AuCuSn2 (P-3m1, No. 164) | PET-MAD-S 1.6 (machine-learned potential) | volume per atom: 20.7 Å³ per atom
TiBr2Cl2 (C2, No. 5) | r²SCAN+D3(BJ) | volume per atom: 27.0 Å³ per atom
MnSSe (P2/m) | DFT-LDA | volume per atom: 17.0 Å³ per atom
Ta2ZrN3 (P-62m, No. 189) | r²SCAN | volume per atom: 11.8 Å³ per atom
In3AlNP3 (Amm2, No. 38) | r²SCAN | volume per atom: 21.6 Å³ per atom
Al6GaBAs8 (P3m1, No. 156) | MACE-MPA-0 (machine-learned potential) | volume per atom: 22.5 Å³ per atom
Sb4SeS3Te2 (Pm, No. 6) | PET-MAD-S 1.6+D3(BJ) (machine-learned potential) | volume per atom: 27.9 Å³ per atom
SnGeSb2Se2Te3 (Cm, No. 8) | GGA-PBEsol | volume per atom: 29.3 Å³ per atom
Li3NbS4 (P-43m, No. 215) | SCAN | volume per atom: 27.7 Å³ per atom
YSc5N6 (C2/m, No. 12) | PET-MAD-S 1.6 (machine-learned potential) | volume per atom: 11.9 Å³ per atom
Al4As3P (P-43m) | r²SCAN | volume per atom: 22.2 Å³ per atom
rock-salt HfN (Fm-3m) | AM05 | volume per atom: 11.3 Å³ per atom; vs experimental value: volume 11.53 Å³/atom (diffraction)
rutile-type calcium bromide (P4_2/mnm, No. 136) | GGA-PBEsol | volume per atom: 32.7 Å³ per atom; vs experimental value: CaBr2 (Pnnm): volume 32.74 Å³/atom (diffraction)
Mg3AlScO6 (Cm, No. 8) | GGA-PBEsol | volume per atom: 11.5 Å³ per atom
Al4Sb2AsP (P-42m, No. 111) | PET-OMat-S+D3(BJ) (machine-learned potential) | volume per atom: 25.1 Å³ per atom
Ta4Nb3MoC6 (Pm, No. 6) | PET-OMat-S (machine-learned potential) | volume per atom: 12.4 Å³ per atom
InGaAsSb (R3m) | MACE-MPA-0 (machine-learned potential) | volume per atom: 30.2 Å³ per atom
NiRu3Si8 (Pm-3m, No. 221) | GGA-PBE | volume per atom: 14.7 Å³ per atom
Pt4SSe4Te3 (Pm, No. 6) | rev-vdW-DF2 | volume per atom: 21.5 Å³ per atom
α-germanium | GGA-PBE | volume per atom: 23.9 Å³ per atom; vs experimental value: volume 22.63 Å³/atom (diffraction)
cubic perovskite potassium magnesium fluoride | SevenNet-l3i5 (machine-learned potential) | volume per atom: 13.3 Å³ per atom; vs experimental value: volume 12.70 Å³/atom (diffraction)
GeO2 (P6422) | SevenNet-l3i5 (machine-learned potential) | volume per atom: 16.8 Å³ per atom; vs experimental value: GeO2 (P42/mnm): volume 9.26 Å³/atom (diffraction)
CdHgZnTe3 (Imm2) | GGA-PBEsol | volume per atom: 31.9 Å³ per atom
CdAs2 (I4122) | DFT-LDA | volume per atom: 24.1 Å³ per atom